{"compound": "orthorhombic Ni2CuIn5", "space_group": "Imm2", "method": "PET-OMAD-S (machine-learned potential)", "volume per atom [Å³/atom]": 19.3}
{"compound": "hexagonal Hf2N2Se", "space_group": "P6_3/mmc", "method": "r²SCAN", "volume per atom [Å³/atom]": 14.8}
{"compound": "Be2Zn5S7", "space_group": "R3m", "system": "+3% biaxial strain in the (0001) plane", "method": "HSE06", "volume per atom [Å³/atom]": 19.2}
{"compound": "PbSnSeTe", "space_group": "Pmm2", "method": "SOGGA", "volume per atom [Å³/atom]": 29.3}
{"compound": "monoclinic WMoP2Sb2", "space_group": "Cm", "system": "(001) biaxial strain, ε = -2.4%", "method": "r²SCAN", "volume per atom [Å³/atom]": 17.4}
{"compound": "delta-Cr", "experimental value": "Cr (Im-3m): volume = 11.99 Å³/atom (diffraction)", "method": "MS-PBEl", "volume per atom [Å³/atom]": 11.3}
{"compound": "rhombohedral Al2Fe3Ge", "space_group": "R-3m", "method": "PET-OMat-S (machine-learned potential)", "remark": "not the ground state", "volume per atom [Å³/atom]": 13.1}
{"compound": "cubic In2Si2O7", "space_group": "Fd-3m", "system": "(001) biaxial strain, ε = +1%", "experimental value": "unstrained In2Si2O7 (C2/m): volume = 11.89 Å³/atom (300 K, diffraction)", "method": "PBEsol", "volume per atom [Å³/atom]": 9.7}
{"compound": "monoclinic MgZn3SeSTe2", "space_group": "Cm", "method": "PBEsol", "volume per atom [Å³/atom]": 25.2}
{"compound": "monoclinic W2Pt2AlCu", "space_group": "P2_1/m", "system": "(001) biaxial strain, ε = -3%", "method": "EAM (force field)", "volume per atom [Å³/atom]": 15.1}
{"compound": "Rb2AgTlF6", "space_group": "C2/m", "method": "PET-OMAD-S (machine-learned potential)", "volume per atom [Å³/atom]": 18.0}
{"compound": "trigonal PbMn2Cl6", "space_group": "P-31m", "system": "under uniaxial strain of +1% in the [0001] direction", "method": "r²SCAN", "volume per atom [Å³/atom]": 25.7}
{"compound": "BaTiO3", "space_group": "Amm2", "experimental value": "volume = 12.85 Å³/atom (diffraction)", "method": "rigid-ion Morse (force field)", "remark": "doubtful", "volume per atom [Å³/atom]": 12.8}
{"compound": "monoclinic C5H14ClN3", "space_group": "P2_1/c", "system": "P = 4 GPa", "experimental value": "C5H14ClN3 (P21/c) at ambient pressure: volume = 8.96 Å³/atom (143 K, diffraction)", "method": "optB88-vdW", "volume per atom [Å³/atom]": 7.2}
{"compound": "LiAlS2", "space_group": "I-42d", "method": "r²SCAN", "volume per atom [Å³/atom]": 19.9}
{"compound": "foordite SnNb2O6", "experimental value": "volume = 12.87 Å³/atom (diffraction)", "method": "PBEsol", "volume per atom [Å³/atom]": 12.8}
{"compound": "tetragonal ordered Ga0.2Al0.8As", "space_group": "I-4m2", "system": "under uniaxial strain of +2% in the [110] direction", "method": "PET-OMAD-S (machine-learned potential)", "volume per atom [Å³/atom]": 23.0}
{"compound": "monoclinic Cu2Ag", "space_group": "C2/m", "method": "PET-OMat-S (machine-learned potential)", "volume per atom [Å³/atom]": 13.8}
{"compound": "triclinic C7H7ClO4", "space_group": "P-1", "experimental value": "volume = 10.36 Å³/atom (120 K, diffraction)", "method": "HSE06+D3(BJ)", "volume per atom [Å³/atom]": 10.4}
{"compound": "tetragonal La2Ni4P3", "space_group": "I-4m2", "method": "HISS+SOC", "volume per atom [Å³/atom]": 16.1}
{"compound": "orthorhombic MnFe3", "space_group": "Pmma", "method": "r²SCAN", "remark": "doubtful", "volume per atom [Å³/atom]": 12.6}
{"compound": "D0a TaNi3", "system": "under uniaxial strain of -2% in the [100] direction", "experimental value": "unstrained TaNi3 (Pmmn): volume = 12.34 Å³/atom (diffraction)", "method": "PBEsol", "volume per atom [Å³/atom]": 11.8}
{"compound": "Fe6Al2O", "space_group": "Fm-3m", "method": "PET-OMat-S (machine-learned potential)", "volume per atom [Å³/atom]": 14.1}
{"compound": "CoPt3Ni2Ta3", "space_group": "Imm2", "method": "PBEsol", "remark": "doubtful: the cell isn't fully relaxed", "volume per atom [Å³/atom]": 14.9}